Simulation summary

[HSEsol] MgHg3S3Te (Pmn21), on the lattice of CdHg3S3Te: calculated smallest direct gap = 1.087 eV
[DD-r²SCANH] Al3BNP3 (Cm), at 4 GPa: calculated smallest direct gap = 1.152 eV
[HSE06] enargite Cu3AsS4, +1% equibiaxial strain in (100), other strain components zero (remark: doubtful: the result may owe much to the strain of another method's geometry): calculated smallest direct gap = 0.915 eV; vs experimental value: unstrained Cu3AsS4 (Pmn21): smallest direct gap = 1.44 eV (optical and photocurrent spectra)
[r2SCAN] BaLuO6Br (No. 149): calculated smallest direct gap = 1.672 eV